DFT results

Crystal, Space group, Case, experimental value, Functional, Remark, Result
ScSi2NbO8, I-4m2, -, -, PBEsol, -, hole mass (harmonic mean over directions) 2.459 m_e; shear modulus (Hill average) 106.8 GPa; Young's modulus (Hill average) 276.6 GPa; elastic constant C11 405.3 GPa; elastic constant C12 79.22 GPa
Al5GaSbAs5, P3m1, "under biaxial strain of -4.5% in the (0001) plane, other dimensions fixed", -, r2SCAN, -, theoretical smallest direct gap 0.842 eV
Cu2SiSeTe2, Cmc21, -, -, r2SCAN, -, volume 24.2 Å³ per atom
BaMgS2O8, R-3, -, -, LDA, -, hole mass (harmonic mean over directions) 2.740 m_e
Cu-Au-Al compound Cu6AuAl, P-6m2, -, -, PBEsol, -, volume 12.5 Å³ per atom
Pt3TiS3Se5, Pm, -, -, rVV10, without LO-TO splitting, highest zone-center phonon 356 cm⁻¹
GeSi3, R-3, "+1% uniaxial strain along [0001], other dimensions held", -, HSE06, doubtful, theoretical band gap 0.24 eV
pyrite-type GeN2, Pa-3, at p = 5 GPa, -, PBEsol, -, lowest optical phonon at the zone centre (negative if imaginary) 221.2 cm⁻¹; mean electronic relative permittivity 7.220; long-wavelength refractive index (mean over directions) 2.687; birefringence (extraordinary less ordinary index) 0.000
β-gallium mononitride, -, "uniaxial [111] strain of +2.25%, laterally clamped", "unstrained GaN (zincblende, F-43m): band gap = 3.3 eV (0 K, direct)", r2SCAN, -, theoretical smallest direct gap 1.911 eV
strontium calcium gold phosphide Sr3CaAu4P4, C2/m, -, -, r2SCAN+SOC, -, volume 22.4 Å³ per atom
Cu-Au-Ag-In compound CuAu2AgIn, P3m1, -, -, rev-vdW-DF2, -, density of states within about 0.2 eV of the Fermi level 0.296 states/eV per atom
In2BPSb2, I-4m2, -, -, r2SCAN, -, density of states within about 0.2 eV of the Fermi level 0.046 states/eV per atom
copper(I) dicyanamide (CuC2N3), Cmcm, -, "highest zone-centre phonon = 2294 cm⁻¹ (powder, Raman and infrared spectroscopy)", r2SCAN+D3(BJ), without LO-TO splitting, highest zone-center phonon 2405 cm⁻¹
Ta-W compound TaW3, Immm, "(001) biaxial strain, ε = -2%", -, PBEsol, -, volume 15.7 Å³ per atom
CdLiSeCl, R3m, -, -, PBEsol, -, static dielectric constant 7.8
Ga2In2As3Sb, P3m1, [1-100] axis strained uniaxially by +0.8%, -, PBEsol, -, theoretical band gap 0.00 eV
Hf3Te5Se, R3, -, -, r2SCAN+rVV10, -, formation energy -1.07 eV per atom
Cu-Pt compound CuPt4, I4/m, -, -, HSE06, -, volume 14.6 Å³ per atom
ScCo2In, Fm-3m, -, -, HSE06, -, volume 14.5 Å³ per atom
Zn3PbSe2Te2, Amm2, -, -, GW (G0W0 from HSE06), -, theoretical band gap 1.97 eV
iron cobalt tin germanide Fe8Co2SnGe, I4/mmm, -, -, PBEsol, -, elastic constant C13 174.2 GPa; elastic constant C33 283.6 GPa; elastic constant C44 105.4 GPa; largest spin moment on one atom 2.666 μB; Poisson's ratio (Hill average) 0.325; longitudinal speed of sound in a polycrystal 5.851 km/s
RhIrCu6, P4/mmm, -, -, PBEsol, -, shear modulus (Hill average) 57.17 GPa; Young's modulus (Hill average) 157.0 GPa; elastic constant C11 237.4 GPa; elastic constant C12 191.0 GPa; elastic constant C13 190.8 GPa; elastic constant C33 237.5 GPa
NiSi2, Fm-3m, +6.75% shear strain between [110] and [001], -, MACE-MPA-0 (machine-learned potential), without LO-TO splitting, highest zone-center phonon 294 cm⁻¹
Zr-Ni-Cu-Al compound ZrNiCuAl, F-43m, "(001) biaxial strain, ε = +0.75%", -, MS-PBEl, -, "density of states within about 0.2 eV of the Fermi level 0.446 states/eV per atom; mean Fermi velocity 3.867 10⁵ m/s; energy relative to the unstrained cell 0.686 meV/atom; mean in-plane stress, positive in tension 1.252 GPa"